| Compound | Space group | Case | Method | Remark | Result | experimental value |
|---|---|---|---|---|---|---|
| rhombohedral BiAlO3 | R3c | - | DD-RSH-CAM | - | calculated smallest direct gap 4.707 eV | - |
| CaHfSe3 | P-1 | - | AM05 | - | calculated smallest direct gap 0.375 eV | - |
| ZnGa2Se4 | P-42m | - | HISS | - | calculated smallest direct gap 2.645 eV | ZnGa2Se4 (defective stannite, I-42m): band gap = 2.44 eV (single crystal, 0 K, temperature-dependent optical absorption) |
| rhombohedral RbSbTe₂ | R3m | constrained to the KSbTe₂ lattice | HSE03 | - | calculated smallest direct gap 1.521 eV | - |
| rhombohedral magnesium scandium tin oxide MgSc₂SnO₆ | R3 | - | DD-r2SCANH | - | calculated smallest direct gap 6.754 eV | - |
| RbCaH2F | P4/mmm | - | CAM-B3LYP | - | calculated smallest direct gap 7.402 eV | - |
| tetragonal lanthanum silver molybdenum oxide LaAgMo₂O₈ | I4̄ | under biaxial strain of -1.5% in the (001) plane | DD-RSH-CAM | - | calculated smallest direct gap 5.417 eV | - |
| orthorhombic Sr₄Au₄As₃P | Imm2 | - | HSE06 | - | calculated smallest direct gap 0.806 eV | - |
| alpha-SnS | Pnma | - | LDA | doubtful: the result may owe much to the strain of another method's geometry | calculated smallest direct gap 1.101 eV | smallest direct gap = 1.3 eV (alpha-SnS, orthorhombic Pnma, single crystal, 300 K, spectroscopic ellipsometry) |
| AlB2N3 | Cm | - | PBE0 | - | calculated smallest direct gap 5.354 eV | - |
| SrLaAsS | R3m | +1.8% shear strain between [11-20] and [0001] | M06-SX | - | calculated smallest direct gap 1.712 eV | - |
| cubic lithium scandium platinum silicide LiScPtSi | F4̄3m | under biaxial strain of +2% in the (001) plane | HSE06 | - | calculated smallest direct gap 1.973 eV | - |
| rhombohedral In₄BNP₄ | R3m | - | HISS | - | calculated smallest direct gap 0.411 eV; hole mass (harmonic mean over directions) 0.208 m_e | - |
| rhombohedral Sc₂ZnGeO₆ | R3 | +1.8% shear deformation between [112̄0] and [11̄00] | HSE06 | - | calculated smallest direct gap 5.301 eV | - |
| rhombohedral beryllium cadmium zinc oxide BeCdZn₂O₄ | R3m | - | HSE06 | - | calculated smallest direct gap 1.908 eV | - |
| tetragonal La₂Hf₂O₅Se₂ | I4/mmm | - | PBEsol | - | calculated smallest direct gap 1.705 eV | - |
| hexagonal Sc₄C₂SSe | P6̄m2 | - | HSE12 | doubtful | calculated smallest direct gap 1.591 eV | - |
| Ga7NP3As3 | R3m | - | HISS | - | calculated smallest direct gap 0.313 eV; hole mass (harmonic mean over directions) 0.195 m_e | - |
| In3AlSbPAs2 | Cm | - | HSE06 | - | calculated smallest direct gap 0.464 eV; hole mass (harmonic mean over directions) 0.122 m_e | - |
| cubic LiVPtZn intermetallic | F4̄3m | - | HSE06 | - | calculated smallest direct gap 0.823 eV | - |
| monoclinic InCl₂Br | C2/m | +4.5% shear deformation between [010] and [001] | HSE06+D3 | - | calculated smallest direct gap 4.577 eV; energy relative to the unstrained cell 1.596 meV/atom; shear stress 0.217 GPa | - |
| triclinic magnesium bismuth oxide MgBi₄O₈ | P1̄ | - | PBEsol+D3(BJ) | - | calculated smallest direct gap 0.951 eV | - |
| Rb2MgGeTe4 | I-42m | - | PBEsol | - | calculated smallest direct gap 0.812 eV | - |
| monoclinic SiC | C2/m | -3.6% [100] uniaxial strain, lateral dimensions fixed | GFN1-xTB (tight binding) | - | calculated smallest direct gap 0.800 eV | unstrained SiC (3C, F-43m): smallest direct gap = 6.0 eV (298 K) |